At the PBEsol+SOC level, intermetallic MnPtAu₂ (space group P4/mmm) (remark: not the ground state) shows a calculated electronic band gap of 0.00 eV. According to LDA, zinc aluminum selenide (ZnAl₂Se₄) (space group R-3m) has a calculated electronic band gap of 0.78 eV. In experiments on ZnAl2Se4 (I-4), the band gap is 3.52 eV (at 13 K, by optical spectroscopy, on a single crystal). According to PBEsol, intermetallic La₄Au₃Cu (space group Pmm2) has a calculated electronic band gap of 0.00 eV. According to r2SCAN, Pb₃ZrTiRuO₉ (space group Amm2) (+1.2% isotropic strain within the (100) plane) has a calculated electronic band gap of 0.00 eV. According to LAK, SrB2PbO6 (space group R-3) has a calculated electronic band gap of 2.63 eV. According to HSE06, δ-SnAu (space group P6₃/mmc) has a calculated electronic band gap of 0.00 eV. Experimentally, SnAu (P63/mmc) has a band gap of 0 eV (B8_1, a metal, no gap). At the r²SCAN+rVV10 level, C8H7ClO2Ru (space group P-1) shows a calculated electronic band gap of 2.93 eV. At the HSE12s level, the cerium iron germanide CeFeGe₂ (space group Cmcm) (remark: doubtful: it relaxed to a cell whose proportions differ from the given one's by over 8%) shows a calculated electronic band gap of 0.00 eV. At the r²SCAN0 level, C₁₅H₁₀O₂ (space group P-1) shows a calculated electronic band gap of 3.25 eV. According to HSE06, Cu₂ZnGeSTe₃ (space group Aem2) has a calculated electronic band gap of 0.24 eV. At the r²SCAN+rVV10 level, intermetallic AgCu₄NiSn₂ (space group Pm) (+2% isotropic strain within the (010) plane) shows a calculated electronic band gap of 0.00 eV. At the HSE06 level, Zn4P6N12S (space group I-43m) (-4.5% uniaxial strain along [111], other dimensions held) shows a calculated electronic band gap of 6.04 eV. According to PBEsol+DMFT, Zr3Nb3Ir2 (space group Pmm2) (+2.25% shear strain between [100] and [001]) has a calculated electronic band gap of 0.00 eV. At the HSE06 level, ScCo2 (space group Fd-3m) (remark: doubtful: the cell isn't fully relaxed) shows a calculated electronic band gap of 0.00 eV. Experimentally, it has a band gap of 0 eV (MgCu2 type, a metal, no gap). According to DD-PBE0, the silver thallium zirconium sulfide Ag₃TlZrS₄ (space group P-43m) (-1% isotropic strain within the (001) plane) has a calculated electronic band gap of 3.05 eV. According to HSE06+D3(BJ), C₂I₄O₂Pt₂ (space group C2/c) (-1.6% isotropic strain within the (010) plane) has a calculated electronic band gap of 2.58 eV.